Calculated properties

[DFT-r2SCAN] NaSrHg2 in #123: formation energy = -0.4 eV/atom
[DFT-r2SCAN] monoclinic LaS2: calculated band gap = 0.9 eV
[r2SCAN+U+rVV10] CsVBr3 in #194: largest atomic moment = 2.54 μB, magnetisation = 0.00 T, lead of parallel spins over the best other order = -90 meV per magnetic atom [experiment: ordered moment = 1.87 μB (for V, neutron diffraction)]
[DFT-r2SCAN] BeAl3ZrO3(BO3)3 in #155: formation energy = -3.0 eV/atom